AM05 predicts that ThCr2Si2-type SrRh₂As₂ has a V/N of 19 A^3/atom.
DFT (PBEsol) gives Mg₆CuGa₂ (P6̄2m) a V/N of 19 A^3/atom.
HSE06 hybrid DFT gives Au3Ag (I4/mmm) a V/N of 18 A^3/atom.
When CrB2 (P6/mmm) is measured, the volume is 7.82 Å³/atom (diffraction). r2SCAN meta-GGA predicts that AlB2-type chromium diboride has a V/N of 8 A^3/atom.
DFT (PBEsol) gives Ba₂Mg₃Ge (R3̄m) a V/N of 29 A^3/atom.
Measurements on PbHfO3 (Pbam) find a volume of 13.97 Å³/atom (diffraction). SevenNet-0 (machine-learned potential) predicts that PbHfO₃ (lead hafnate) (Cm) has a V/N of 14 A^3/atom.
OFR2 predicts that TaNiAl (P-6m2) has a V/N of 14 A^3/atom.
DFT (PBEsol) gives Cu₂CdSiO₄ (C2/m) a V/N of 12 A^3/atom.
MACE-MPA-0 (machine-learned potential) gives RbCrS₂ (R3m) a V/N of 22 A^3/atom.
vdW-DF-cx gives GaSH (P1) a V/N of 19 A^3/atom.
r2SCAN meta-GGA gives CdZn2S2Se (I-4m2) a V/N of 22 A^3/atom.
HSE06 hybrid DFT gives PtCoNi₂Ge₂ (P4mm) a V/N of 13 A^3/atom.